DFT-PBE run on Ga2ScInO6 (R3, no. 146) finished: cell volume per atom = 11.4 A^3/atom
MS2 run on WS2 (P63/mmc), sheet, 1 layer finished: electron affinity χ = 3.87 eV; vs experiment: WS2 (R3m): electron affinity 3.62 eV (film, 1 layer, inverse photoemission with UPS)
DFT-PBEsol run on hR3-calcium disilicide(11-20) surface, 3.8 Å thick film finished: DOS near EF (about ±0.2 eV) = 0.378 states/eV per atom
DFT-PBE run on Sr-122(101) surface (I4/mmm, no. 139), 3.8 Å thick film finished: average nearest-neighbor distance = 2.529 angstrom, film thickness t from the outermost nuclear positions = 3.432 angstrom, smallest interatomic separation = 2.308 angstrom
DFT-PBEsol run on cubic silver(I) oxide (Pn-3m, no. 224), N substitutional on O, 1/8 substitution finished: a = 4.701 angstrom, mean dopant–neighbour distance over the 4 closest atoms = 1.981 angstrom, atomic volume change ΔΩ/Ω0 = -0.982 %
r²SCAN0 run on BaSrTiSnO6 (Pmm2) finished: calculated band gap Eg = 5.84 eV
r²SCAN+D3(BJ) run on ordered In0.5Ga0.5P (P3m1, no. 156) finished: cell volume per atom = 22.7 A^3/atom
SevenNet-l3i5 (machine-learned potential) run on ordered Sc0.25Ga0.5Al0.25N (Cm, no. 8) finished: polycrystalline transverse sound velocity = 4.093 km/s, ΘD (elastic) = 633.4 K
PBE0@PBE run on beta-InSe (P63/mmc) finished: calculated direct gap Eg,dir = 1.651 eV; vs experiment: band gap 1.34 eV (single crystal, 17 K, optical absorption edge)
DFT (LDA) run on molybdenum tetraboride(110) surface (Immm, no. 71), 5.1 Å thick film finished: DOS near EF (about ±0.2 eV) = 0.394 states/eV per atom
rev-vdW-DF2 run on 2H-MoTe2 (P63/mmc), sheet, 3 layers finished: average electron effective mass = 0.58 m₀
DFT-PBE run on MnPtNi6 (P4/mmm) finished: DOS near EF (about ±0.4 eV) = 1.355 states/eV per atom, spin polarization near EF = -32.66 %, largest local magnetic moment (spin contribution) = 3.324 μB
PBE+D3(BJ) run on ordered GaSe0.75S0.25 (P3m1, no. 156), neutral S-site vacancy, 32-atom supercell, elemental reference states finished: energy of formation = 3.35 eV
DFT-PBEsol run on Cu3Al2, (001)-oriented slab, t_film ≈ 10 Å, surface ∥ parent {103}_tet, Sn replacing the outermost Al finished: electron work function = 4.43 eV
DFT (LDA) run on MoSSe (Pnma), sheet, 2 layers finished: ionisation energy = 5.48 eV
DFT-PBE run on AlGa5Se3S3, 2D sheet (remark: doubtful: the cell and its end members may not have kept one structure) finished: mixing energy relative to isostructural Al2SeS and Ga2SeS sheets = 3.124 meV per atom
PW91 run on TiNbGe2(010) surface (Cmmm, no. 65), 9.4 Å thick film finished: DOS near EF (about ±0.2 eV) = 0.676 states/eV per atom
GFN1-xTB (tight binding) run on GeSi3C3Sn (P3m1) finished: DOS near EF (about ±0.4 eV) = 0.116 states/eV per atom
EAM (force field) run on ordered TaW0.5Mo1.5 (Amm2, no. 38) finished: incompressibility = 251 GPa
r²SCAN+D3(BJ) run on ZrTiSe4 (P2/m) finished: DOS near EF (about ±0.2 eV) = 0.129 states/eV per atom
DFT-PBE run on ordered Hf0.5Ti0.5O2 (P21/m, no. 11) finished: ΔHf = -3.23 eV/atom; vs experiment: Hf0.5Ti0.5O2 (orthorhombic alpha-PbO2 type, disordered, Pbcn): formation enthalpy -3.513 eV/atom (powder, 298 K, oxide-melt solution calorimetry with tabulated oxide enthalpies)
PET-OMAD-S (machine-learned potential) run on ordered AlSb0.5As0.5 (Pmc21, no. 26) finished: cell volume per atom = 25.8 A^3/atom
PBE+D3(BJ) run on ordered HfS1.5Se0.5 (P3m1, no. 156), -1.5% biaxial strain in the (0001) plane finished: a = 3.578 angstrom, lattice parameter c = 11.74 angstrom
DFT-PBE run on Cu3Au-type Ni3In(111) surface, 4.3 Å thick film finished: average nearest-neighbor distance = 2.490 angstrom, film thickness t from the outermost nuclear positions = 2.897 angstrom, smallest interatomic separation = 2.420 angstrom